Simulation summary

compound  symmetry  case  method  remark  result  measured
PtNa₂I₆  #148  -  DD-r²SCANH  -  theoretical energy gap 2.08 eV  -
CdF2  P3m1  -  r²SCAN+D3(BJ)-ATM  -  average volume per atom 13.5 Å^3/atom  CdF2 (Fm-3m): volume = 13.03 Å³/atom (diffraction)
AlInP₂  #115  at 2 GPa  BLYP  -  average volume per atom 23.8 Å^3/atom  -
Hg₃NI₃  #6  -  SOGGA  doubtful: the gap is so narrow that the bands may be crossed or inverted  theoretical minimum direct band gap 0.072 eV  -
ScSb3SeTe5  Pm  -  rVV10  -  electron band mass 0.22 m0  -
GaAgGeS₄  #82  -  GGA-PBEsol  -  elastic stiffness c13 34.96 GPa; elastic stiffness c33 57.65 GPa; elastic stiffness c44 28.92 GPa; VRH Poisson's ratio 0.283; isotropic aggregate V_P 3.991 km/s; polycrystalline transverse sound velocity 2.196 km/s  -
α-SeO₂  -  +2.25% shear strain between [110] and [001]  G0W0+BSE  -  binding energy of the lowest zero-momentum exciton 1.009 eV; lowest bright exciton energy 4.925 eV; real part of the complex refractive index at 589 nm with excitonic effects 2.089  unstrained SeO2 (P42/mbc): refractive index = 1.76 (at 589 nm)
MoN  #194  -  GGA-PBEsol  without LO-TO splitting  highest Γ-point phonon frequency 615 1/cm  -
Mo2SiGe  Pmmm  -  PET-OMAD-S (machine-learned potential)  -  ΔH_f 0.02 eV atom⁻¹  -
PbSnHfBa₃O₉  #156  on the lattice of Ba3HfTiSnO9  r²SCAN  -  theoretical minimum direct band gap 2.933 eV  -
AlCu₂Sr₂  #71  -  HSE  -  ΔH_f -0.15 eV atom⁻¹  -
AlIn₃O₆  #187  +0.8% uniaxial strain along [11-20]  GW (G₀W₀@HSE06)  -  theoretical minimum direct band gap 3.742 eV  -
ZnCd₄S₄Se  #160  -  AK13  -  directionally averaged hole effective mass (harmonic mean) 0.537 m0  -
Ag₃Au₂  #12  -  HSE12s  -  near-Fermi-level density of states (DOS, window half-width ≈ 0.2 eV) 0.226 states/eV per atom  -
Ar  #223  -  HSE06+D3  -  theoretical minimum direct band gap 9.969 eV  Ar (fcc, Fm-3m): band gap = 14.19 eV
GaZn₃InSe₆  #160  -  PET-OMAD-S+D3(BJ) (machine-learned potential)  -  bulk modulus 60 GPa  -
Cd₂SCl₂  #164  -  rev-vdW-DF2  -  lowest ω_opt(Γ) (< 0 if imaginary) 62.57 1/cm  -
TlCs₂Cl₅  #107  -  GGA-PBEsol  -  directionally averaged hole effective mass (harmonic mean) 2.017 m0; VRH shear modulus G 2.55 GPa; Young's modulus (Voigt–Reuss–Hill average) 7.05 GPa; elastic stiffness c11 14.39 GPa; elastic stiffness c12 7.29 GPa  -
NaFeS3  R-3  -1% biaxial strain in the (0001) plane  GGA-PBEsol  -  E(ε) − E(0) 1.568 meV/atom; half-trace of the in-plane stress tensor (compression negative) -1.356 GPa  -
Ru4CoNi5  P2/m  -  HSEsol  -  near-Fermi-level density of states (DOS, window half-width ≈ 0.4 eV) 0.513 states/eV per atom; spin polarization near E_F -6.50 %; maximum local spin moment 2.118 μB  -
Cs4TlBr5  I4  -  LAK  doubtful  directionally averaged hole effective mass (harmonic mean) 2.196 m0  -
Ga₂SeTe₂  #44  -  r²SCAN  -  ΔH_f -0.49 eV atom⁻¹  -
Cd₂SSe  #160  +1.5% biaxial strain in the (0001) plane  PET-OMat-S (machine-learned potential)  -  E(ε) − E(0) 3.278 meV/atom; half-trace of the in-plane stress tensor (compression negative) 1.236 GPa  -
AlBP2  P-4m2  on the lattice of AlBAs2  GGA-PBEsol  without LO-TO splitting  highest Γ-point phonon frequency 615 1/cm  -